First-principles data

Cd₃Mg₂Se₄Te [Cm, No. 8] / GGA-PBE / density: 4.606 g cm⁻³ / mean nearest-neighbour (NN) spacing: 2.650 Å / cell length a: 14.56 Å / b-axis lattice constant: 4.401 Å / lattice parameter c: 10.74 Å / cell angle beta (conventional cell): 119.6 deg
O₆SnTa₃ [P6₃/mcm, No. 193] / GGA-PBEsol / density: 9.012 g cm⁻³ / mean nearest-neighbour (NN) spacing: 2.139 Å / cell length a: 5.061 Å / lattice parameter c: 12.58 Å / mean O-site bond distance (CN = 3): 2.102 Å
C₂MoTa [R3̄m, No. 166] / GGA-PBEsol / density: 11.84 g cm⁻³ / mean nearest-neighbour (NN) spacing: 2.192 Å / cell length a: 3.107 Å / lattice parameter c: 15.14 Å / mean Mo-site bond distance (CN = 6): 2.191 Å
O₆PbRu₂Sr [Amm2, No. 38] / GGA-PBEsol / density: 8.193 g cm⁻³ / mean nearest-neighbour (NN) spacing: 2.090 Å / cell length a: 7.393 Å / b-axis lattice constant: 3.220 Å / lattice parameter c: 10.10 Å / mean Pb-site bond distance (CN = 8): 2.563 Å
FeMnPd₆ [P4/mmm, No. 123] / GGA-PBEsol / density: 11.01 g cm⁻³ / mean nearest-neighbour (NN) spacing: 2.699 Å / cell length a: 5.425 Å / lattice parameter c: 3.839 Å / mean Pd-site bond distance (CN = 12): 2.713 Å
AsBiO₄ [Cmmm, No. 65] / GGA-PBEsol / density: 7.502 g cm⁻³ / mean nearest-neighbour (NN) spacing: 1.934 Å / cell length a: 6.984 Å / b-axis lattice constant: 7.165 Å / lattice parameter c: 3.078 Å / mean As-site bond distance (CN = 6): 1.907 Å [experiment: AsBiO4 (monoclinic, P21/c): density 7.14 g/cm³ (298 K)]
NbCoAl2 [P4/mmm], spins alternating (100) planes / GGA-PBEsol / density: 6.064 g cm⁻³ / mean nearest-neighbour (NN) spacing: 2.709 Å
Ca₃Se₄V [Pm3̄m, No. 221] / GGA-PBEsol / density: 4.342 g cm⁻³ / mean nearest-neighbour (NN) spacing: 2.856 Å / cell length a: 5.711 Å / mean Se-site bond distance (CN = 6): 2.856 Å
body-centered cubic Ta / GGA-PBEsol / density: 16.96 g cm⁻³ / mean nearest-neighbour (NN) spacing: 2.844 Å / cell length a: 3.284 Å / mean Ta-site bond distance (CN = 8): 2.844 Å [experiment: density 16600 kg/m³ (at STP), a = 3.298 Å (cI2)]
LiInPCl [R3m] / PBE+D3(BJ) / density: 3.521 g cm⁻³ / mean nearest-neighbour (NN) spacing: 2.472 Å / cell length a: 4.029 Å / lattice parameter c: 18.94 Å / mean Cl-site bond distance (CN = 3): 2.469 Å
AgLiO [P4̄2m, No. 111] / GGA-PBE / density: 4.826 g cm⁻³ / mean nearest-neighbour (NN) spacing: 1.926 Å / cell length a: 4.480 Å / lattice parameter c: 8.972 Å / mean Li-site bond distance (CN = 2): 1.822 Å
Co₃Pd [P4/mmm, No. 123] / GGA-PBEsol / density: 10.15 g cm⁻³ / mean nearest-neighbour (NN) spacing: 2.464 Å / cell length a: 2.571 Å / lattice parameter c: 7.007 Å / mean Co-site bond distance (CN = 12): 2.520 Å
rock-salt VO [Fm-3m], +1.5% biaxial strain in the (110) plane / GGA-PBEsol / density: 6.008 g cm⁻³ / mean nearest-neighbour (NN) spacing: 2.084 Å / shortest center-to-vertex distance in the V coordination polyhedron: 2.084 Å / maximum first-shell V–neighbour separation r_max: 2.127 Å / relative change in the (110) interplanar spacing: -2.388 % [experiment: unstrained VO (rock salt, Fm-3m): density 5.55 g/cm³ (298.15 K, highly defective lattice, about 15% below X-ray density, pyknometry)]
Pb2SeTe [P3m1] / GGA-PBEsol / density: 6.671 g cm⁻³ / mean nearest-neighbour (NN) spacing: 3.006 Å / cell length a: 5.286 Å / lattice parameter c: 6.388 Å / mean Pb-site bond distance (CN = 4): 3.053 Å
CSi₃ [R3, No. 146] / GGA-PBE / density: 2.684 g cm⁻³ / mean nearest-neighbour (NN) spacing: 1.943 Å / cell length a: 5.996 Å / lattice parameter c: 17.21 Å / mean C-site bond distance (CN = 4): 1.911 Å
Ag3CdNiSe4 [P-43m], spins alternating (001) planes / GGA-PBE / density: 5.915 g cm⁻³ / mean nearest-neighbour (NN) spacing: 2.566 Å
Al₇CaGeSr [P4mm, No. 99] / GGA-PBE / density: 2.985 g cm⁻³ / mean nearest-neighbour (NN) spacing: 2.763 Å / cell length a: 4.424 Å / lattice parameter c: 11.06 Å / mean Ca-site bond distance (CN = 16): 3.449 Å
La2ScAlO6 [R-3] / GGA-PBEsol / density: 6.218 g cm⁻³ / mean nearest-neighbour (NN) spacing: 2.024 Å / cell length a: 5.556 Å / lattice parameter c: 13.36 Å / mean La-site bond distance (CN = 6): 2.562 Å
PtNi3Pb4 [R3m] / GGA-PBE / density: 12.52 g cm⁻³ / mean nearest-neighbour (NN) spacing: 2.752 Å / cell length a: 8.433 Å / lattice parameter c: 7.754 Å / mean Pb-site bond distance (CN = 13): 3.203 Å
Au₂MnS₄Sn [I4̄2m, No. 121] / GGA-PBEsol / density: 6.460 g cm⁻³ / mean nearest-neighbour (NN) spacing: 2.391 Å / cell length a: 5.617 Å / lattice parameter c: 11.34 Å / mean Au-site bond distance (CN = 4): 2.469 Å
Al₂CoCuRu₂ [P4/mmm, No. 123] / GGA-PBE / density: 8.195 g cm⁻³ / mean nearest-neighbour (NN) spacing: 2.538 Å / cell length a: 2.931 Å / lattice parameter c: 8.932 Å / mean Co-site bond distance (CN = 8): 2.504 Å
Nb [Im3̄m, No. 229] / GGA-PBEsol / density: 8.821 g cm⁻³ / mean nearest-neighbour (NN) spacing: 2.832 Å / cell length a: 3.270 Å / mean Nb-site bond distance (CN = 8): 2.832 Å [experiment: density 8.59 g/cm³, a = 3.3 Å (293 K, X-ray diffraction)]
EuSiZn [Immm, No. 71] / GGA-PBEsol / density: 6.616 g cm⁻³ / mean nearest-neighbour (NN) spacing: 2.645 Å / cell length a: 4.178 Å / b-axis lattice constant: 7.286 Å / lattice parameter c: 8.093 Å / mean Si-site bond distance (CN = 3): 2.400 Å
Cu₂NiPt [Cmmm, No. 65] / GGA-PBE / density: 12.35 g cm⁻³ / mean nearest-neighbour (NN) spacing: 2.611 Å / cell length a: 5.221 Å / b-axis lattice constant: 7.254 Å / lattice parameter c: 2.705 Å / mean Cu-site bond distance (CN = 12): 2.627 Å
CuMgO₂ [Amm2, No. 38] / GGA-PBE / density: 5.190 g cm⁻³ / mean nearest-neighbour (NN) spacing: 2.109 Å / cell length a: 4.243 Å / b-axis lattice constant: 4.244 Å / lattice parameter c: 12.78 Å / mean Cu-site bond distance (CN = 6): 2.130 Å
N₂RuZr [R3̄m, No. 166] / GGA-PBE / density: 8.568 g cm⁻³ / mean nearest-neighbour (NN) spacing: 2.198 Å / cell length a: 3.316 Å / lattice parameter c: 13.45 Å / mean Ru-site bond distance (CN = 6): 2.176 Å
B2 AuMg [Pm3̄m, No. 221], +3.6% axial strain in the [001] direction / GGA-PBE / density: 10.14 g cm⁻³ / mean nearest-neighbour (NN) spacing: 2.867 Å / shortest center-to-vertex distance in the Au coordination polyhedron: 2.867 Å / maximum first-shell Au–neighbour separation r_max: 2.867 Å / mean strain normal to the load axis: -1.488 %
vacancy-ordered double perovskite Cs₂HfI₆ / GGA-PBEsol / density: 5.236 g cm⁻³ / mean nearest-neighbour (NN) spacing: 3.105 Å / cell length a: 11.52 Å / mean Hf-site bond distance (CN = 6): 2.828 Å [experiment: a = 11.609 Å (diffraction)]
C₂GeSi [P3m1, No. 156] / GGA-PBE / density: 4.571 g cm⁻³ / mean nearest-neighbour (NN) spacing: 1.924 Å / cell length a: 3.172 Å / lattice parameter c: 10.40 Å / mean Ge-site bond distance (CN = 4): 1.969 Å
Li₂NbO₆Ta [P4/mmm, No. 123] / LDA / density: 5.368 g cm⁻³ / mean nearest-neighbour (NN) spacing: 2.104 Å / cell length a: 3.901 Å / lattice parameter c: 7.801 Å / mean Li-site bond distance (CN = 12): 2.759 Å
perovskite BaO₃Sn, Pmmm initial structure / GGA-PBEsol / density: 7.153 g cm⁻³ / mean nearest-neighbour (NN) spacing: 2.237 Å / cell length a: 4.133 Å / shortest Sn nearest-neighbor distance: 2.066 Å [experiment: density 7.24 g/cm³, a = 4.108 Å (cubic perovskite)]
CCrNTa [Pmm2, No. 25] / GGA-PBE / density: 10.96 g cm⁻³ / mean nearest-neighbour (NN) spacing: 2.110 Å / cell length a: 2.764 Å / b-axis lattice constant: 2.888 Å / lattice parameter c: 4.917 Å / mean Cr-site bond distance (CN = 6): 2.115 Å